| crystal | space group | method | atomic volume [A^3/atom] | lab value |
|---|---|---|---|---|
| Ni2P2O7 | C2/m | r²SCAN+U | 10.5 | Ni2P2O7 (P21/c): volume = 10.42 Å³/atom (diffraction) |